DFT results

Crystal & Space group & Case & Functional & Result & observed \\
\hline
Hf2Pt2S3Se5 & P3m1, no. 156 & pressure: 4 GPa & r2SCAN+D3(BJ) & cell length a 3.629 Å; c-axis length 21.55 Å; volumetric mass density 8.363 g/cm^3; mean nearest-neighbour distance 2.506 Å; distance from platinum to the closest atom in its first coordination shell 2.407 Å; maximum first-shell bond length around platinum 2.482 Å & - \\
chalcopyrite CuGaTe2 & I-42d, no. 122 & -0.5% axial strain in the [110] direction & hybrid DFT (HSE06) & cell length a 6.048 Å; c-axis length 12.06 Å; volumetric mass density 5.848 g/cm^3; mean nearest-neighbour distance 2.603 Å; distance from tellurium to the closest atom in its first coordination shell 2.591 Å; maximum first-shell bond length around tellurium 2.642 Å & unstrained CuGaTe2 (chalcopyrite, I-42d): a = 6.013, c = 11.92 Å, density = 5.99 g/cm³ \\
GeSiC & I-4m2, no. 119 & (001) biaxial strain, ε = -1.5% & DFT (r2SCAN) & cell length a 3.332 Å; c-axis length 14.88 Å; volumetric mass density 4.534 g/cm^3; mean nearest-neighbour distance 2.018 Å; distance from carbon to the closest atom in its first coordination shell 1.951 Å; maximum first-shell bond length around carbon 2.019 Å & - \\
LiCd2AlSe4 & I-4, no. 82 & - & hybrid DFT (HSE06) & cell length a 5.896 Å; c-axis length 11.87 Å; volumetric mass density 4.626 g/cm^3; mean nearest-neighbour distance 2.482 Å & - \\
BaZn2Bi2 & I4/mmm, no. 139 & - & DFT (r2SCAN) & cell length a 5.073 Å; c-axis length 11.02 Å; volumetric mass density 8.031 g/cm^3; mean nearest-neighbour distance 2.910 Å; distance from bismuth to the closest atom in its first coordination shell 2.966 Å; maximum first-shell bond length around bismuth 2.966 Å & - \\
PdAu2In4 & R-3m, no. 166 & - & DFT (r2SCAN) & cell length a 4.337 Å; c-axis length 28.81 Å; volumetric mass density 10.19 g/cm^3; mean nearest-neighbour distance 2.763 Å & - \\
Sr3Ga2O6 & R-3c, no. 167 & - & hybrid DFT (HSE06) & cell length a 9.865 Å; c-axis length 12.30 Å; volumetric mass density 4.788 g/cm^3; mean nearest-neighbour distance 1.964 Å & - \\
CoNiSi & Pnma & at 15 GPa & DFT (r2SCAN) & cell length a 4.802 Å; length of lattice vector b 3.600 Å; c-axis length 6.873 Å; volumetric mass density 8.147 g/cm^3; mean nearest-neighbour distance 2.249 Å; distance from cobalt to the closest atom in its first coordination shell 2.257 Å & CoNiSi (Pnma): a = 4.964 Å (powder, Guinier X-ray diffraction, on the paper's own axes) \\
In3Ga3Al4P6Sb4 & Cm, no. 8 & - & DFT (r2SCAN) & cell length a 34.06 Å; length of lattice vector b 4.145 Å; c-axis length 7.192 Å; volumetric mass density 4.375 g/cm^3; mean nearest-neighbour distance 2.474 Å; angle between the a and c axes of the conventional cell 93.90 deg & - \\
V4ZrS10 & P-3m1, no. 164 & (0001) biaxial strain, ε = -3% & r2SCAN+rVV10 & cell length a 3.258 Å; c-axis length 29.08 Å; volumetric mass density 3.824 g/cm^3; mean nearest-neighbour distance 2.384 Å; distance from sulfur to the closest atom in its first coordination shell 2.357 Å; maximum first-shell bond length around sulfur 2.493 Å & - \\
C8H6N2S6 & P21/c & at 0.5 GPa & r2SCAN+D3(BJ) & cell length a 3.913 Å; length of lattice vector b 9.840 Å; c-axis length 14.80 Å; volumetric mass density 1.889 g/cm^3; mean nearest-neighbour distance 1.351 Å; distance from carbon to the closest atom in its first coordination shell 1.084 Å & C8H6N2S6 (P21/c): a = 4.046, b = 9.986, c = 14.858 Å (single crystal, 150 K, single-crystal X-ray diffraction, on the paper's own axes) \\
CrRuP & Pnma, no. 62 & (001) biaxial strain, ε = +1.6% & DFT (r2SCAN) & cell length a 6.275 Å; length of lattice vector b 3.834 Å; c-axis length 6.823 Å; volumetric mass density 7.448 g/cm^3; mean nearest-neighbour distance 2.375 Å; distance from chromium to the closest atom in its first coordination shell 2.538 Å & - \\